DFT results

compound  symmetry  system  functional  remark  theoretical band gap [eV]  measured
GeRu2Si  P21, monoclinic  -  GW (G0W0 from PBEsol)  doubtful: the step to a band edge, which was taken from another method's bands, may not hold here  0.3  RuSi0.5Ge0.5 (alloy, P213): band gap = 0.2 eV (electrical transport)
zinc-blende indium(III) phosphide  -  -  PBE  -  0.7  band gap = 1.35 eV (300 K)
O6Sr2TiZr  P4mm, tetragonal  -  HSE06  -  3.4  -
wurtzite magnesium telluride  -  ε_biax = +3% in the (10-10) plane  PBE  -  2.0  unstrained MgTe (β, wurtzite, P63mc): band gap = 3.49 eV (direct)
Zn5S4Se  I-4m2  -  HSEsol  -  2.9  -
SiSn  P63mc, hexagonal  pressure: 2 GPa  PBE0@PBE  -  1.3  -
Ge2SeTe  P3m1, trigonal  -  HSE06  -  0.6  -
K2NbO6Ta  R3m, rhombohedral  ε_biax = +1.5% in the (0001) plane  HSE06  -  3.7  unstrained KTa0.5Nb0.5O3 (alloy): band gap = 3.6 eV
PbSiTaZr  Pmmm, orthorhombic  pressure: 12 GPa  revTPSS  -  0.0  -
C2NbTa  P4/mmm, tetragonal  ε_[110] = +0.75%, uniaxial  PBEsol  -  0.0  -
CsF4Ga  I-4m2, tetragonal  -  LDA  -  5.5  -
α-PbO2-type stannic oxide  Pbcn, orthorhombic  ε_[100] = -0.75%, uniaxial  PBEsol  -  1.3  SnO2 (Pbcn): band gap = 3.74 eV (film, optical transmission)
H4SnN2F2  C2/m  +1.5% shear strain between [001] and [010]  LDA  -  3.1  -
As5Ga3In3N  Pm, monoclinic  -  PBEsol  -  0.0  -
PNbO4  Cmcm  -  HSEsol  -  0.0  -
AlCHfW  P-6m2, hexagonal  -  PBE  -  0.0  -
Ta2V2Se3STe4  -  sheet, on the lattice of Ta2Nb2Se3STe4  PBEsol  -  0.0  -
In2SSe2  P3m1, trigonal  pressure: 3 GPa  r²SCAN  -  0.0  -
CdSeTeZn  R3m, rhombohedral  ε_biax = -3.6% in the (10-10) plane  rSCAN  -  1.0  -
AlO6Pr2Ti  R-3, rhombohedral  ε_[0001] = -0.5%, uniaxial  PBE  -  0.0  -
BIn2LaO6  R32, rhombohedral  -  HSE06@PBE  -  2.0  -
TaVN2  Amm2  +1.6% biaxial strain in the (001) plane  PBE  -  0.0  -
beta-trilithium phosphate  -  ε_biax = +1.5% in the (100) plane  HSE06@PBE  -  7.6  unstrained Li3PO4 (Pnma): optical gap = 8.16 eV (single crystal, 293 K, optical absorption edge at K = 100 cm-1)
Zr2WMoS8  Pm  +3% biaxial strain in the (001) plane  r2SCAN+rVV10  -  0.0  -